When In7AlP8 (R3m) is calculated with r²SCAN, the volume per atom is 25.1 A^3/atom.
When As$_{2}$CNV$_{4}$ (P-3m1, No. 164) is calculated with r²SCAN, the electronic DOS in a window of about ±0.2 eV centered on the Fermi energy is 0.704 states/eV per atom.
We ran OFR2 on CuMo$_{2}$Ti$_{3}$ (P4/mmm, No. 123) and found that its volume per atom is 15.1 A^3/atom.
When AlIn$_{3}$NSb$_{3}$ (Amm2, No. 38) (applied [010]–[001] shear of +4.5%) is calculated with HSE06, the theoretical energy band gap is 0.00 eV.
As measured, GaAs0.5Sb0.5 (alloy, F-43m) at ambient pressure has a band gap of 0.81 eV. When ordered GaAs$_{0.5}$Sb$_{0.5}$ (P3m1, No. 156) (6 GPa) is calculated with HSE06, the theoretical E$_{g}$ (direct) is 0.342 eV.
When IrPb$_{2}$ (Fm-3m, No. 225) is calculated with LDA, the theoretical energy band gap is 0.00 eV.
When AgV$_{5}$ (Cmmm, No. 65) is calculated with PBEsol, the electronic DOS in a window of about ±0.2 eV centered on the Fermi energy is 0.946 states/eV per atom, the G$_{H}$ is 68.10 GPa, the Hill-averaged Young's modulus is 181.9 GPa, the polarization-averaged intraband plasma energy is 3.966 eV, the product of resistivity and electron mean free path, averaged over directions is 10.10 10⁻¹⁶ Ω m² and the ν$_{H}$ is 0.336.
In the lab, unstrained O6V2Zn (C2/m) shows a band gap of 2.09 eV (powder, diffuse reflectance). When O$_{6}$V$_{2}$Zn (Amm2, No. 38) (-1% (001) biaxial strain) is calculated with PBEsol, the theoretical energy band gap is 1.45 eV.
We ran MEAM (force field) on FeNb$_{5}$ (P4/mmm, No. 123) (+1.6% (001) biaxial strain) (remark: without LO-TO splitting) and found that its ω$_{max}$(Γ) is 210 cm^-1.
We ran r²SCAN on Cs$_{2}$CuF$_{6}$K double perovskite (-1.6% (111) biaxial strain) and found that its lowest optical phonon frequency at Γ (imaginary shown as negative) is 67.33 cm^-1.
When PtS$_{2}$Se$_{2}$Sn (C2/m, No. 12) ([001] axis strained by +1.6%, remaining dimensions unchanged) is calculated with MGGAC, the theoretical energy band gap is 0.97 eV.
In the lab, CaN6 (Fddd) shows a formation enthalpy of 3.5 kcal/mol (298 K). We ran LDA on CaN6 (Fddd) (remark: doubtful: it includes the strain energy of another functional's geometry) and found that its heat of formation is -0.45 eV per atom.
When HfO$_{10}$Ta$_{2}$W (P4mm, No. 99) (applied [110]–[001] shear of +3.6%) is calculated with WC, the theoretical E$_{g}$ (direct) is 2.038 eV.
We ran PET-MAD-S 1.6 (machine-learned potential) on LaRhScSi$_{2}$ (I-4m2, No. 119) and found that its lowest optical phonon frequency at Γ (imaginary shown as negative) is 93.13 cm^-1.
We ran SevenNet-0 (machine-learned potential) on CsLiMnTe2 (I-4m2) (+0.8% biaxial strain in the (001) plane) (remark: not the ground state) and found that its lowest optical phonon frequency at Γ (imaginary shown as negative) is 32.72 cm^-1.
When Cd$_{2}$O$_{6}$SbY (R3, No. 146) (with the lattice vectors of Cd$_{2}$YBiO$_{6}$) is calculated with r²SCAN, the lowest optical phonon frequency at Γ (imaginary shown as negative) is 82.95 cm^-1, the average electronic part of the relative permittivity is 4.263, the mean long-wavelength refractive index is 2.065 and the birefringence n$_{∥}$ − n$_{⊥}$ relative to the optic axis is -0.053.
When Al$_{2}$As$_{3}$Ga (I-4m2, No. 119) is calculated with PBEsol+D3, the theoretical energy band gap is 1.36 eV.
When ordered CdS$_{0.4}$Se$_{0.6}$ (R3m, No. 160) (-1% (0001) biaxial strain) is calculated with PBEsol, the lowest optical phonon frequency at Γ (imaginary shown as negative) is 24.27 cm^-1.
We ran PET-MAD-S 1.6 (machine-learned potential) on AgIn2BiI6 (R3) and found that its heat of formation is -0.59 eV per atom.
We ran PET-OMAD-S+D3(BJ) (machine-learned potential) on AlS (P6$_{3}$/mmc, No. 194) (6 GPa) (remark: without LO-TO splitting) and found that its ω$_{max}$(Γ) is 545 cm^-1.
We ran PET-OMAD-S (machine-learned potential) on In₂GaAlP₃Sb (Cm) ((001)-plane biaxial strain: -2%) and found that its volume per atom is 24.2 A^3/atom.
When BiBr$_{6}$MgRb (P312, No. 149) is calculated with HLE17, the theoretical E$_{g}$ (direct) is 4.122 eV.
When HfNb (Cmmm, No. 65) is calculated with PBEsol, the S-wave velocity of the polycrystalline material is 1.741 km s⁻¹ and the θ$_{D}$ from the mean sound velocity is 218.8 K.
When BCaRu$_{2}$Zn$_{2}$ (P4/mmm, No. 123) is calculated with HISS, the electronic DOS in a window of about ±0.2 eV centered on the Fermi energy is 0.323 states/eV per atom.
When C$_{4}$GePb$_{5}$ (I-4m2, No. 119) is calculated with r²SCAN (remark: without LO-TO splitting), the ω$_{max}$(Γ) is 510 cm^-1.
When L12 Mn3Ge (Pm-3m) is calculated with PBEsol, the volume per atom is 11.6 A^3/atom.
In experiments on Co (P63/mmc), the saturation moment per atom is 1.71 μB (hexagonal, low temperature). We ran HSE06 on hcp Co (P63/mmc) (remark: doubtful: it relaxed to a cell whose proportions differ from the given one's by over 8%) and found that its magnetic moment is 2.10 Bohr magnetons per atom.
We ran r²SCAN on ZnSiPSb (Cc) (+1.5% biaxial strain in the (001) plane) and found that its theoretical E$_{g}$ (direct) is 0.960 eV.
We ran r²SCAN on Al$_{4}$AsBi$_{2}$Sb (I-4, No. 82) and found that its heat of formation is -0.21 eV per atom.
When BeS$_{2}$SeTeZn$_{3}$ (Pmm2, No. 25) is calculated with HSE06 (remark: without LO-TO splitting), the ω$_{max}$(Γ) is 505 cm^-1.
When IrNi$_{3}$Y$_{2}$ (R-3m, No. 166) is calculated with HSE06 (remark: doubtful: it includes the strain energy of another functional's geometry), the heat of formation is -0.51 eV per atom.
When Pb2MgSnTe4 (R3m) (-2% biaxial strain in the (11-20) plane) is calculated with HSE06, the theoretical E$_{g}$ (direct) is 0.825 eV, the strain energy E$_{s}$ is 6.628 meV per atom and the average of the two in-plane principal stresses (tension taken as positive) is -1.730 GPa.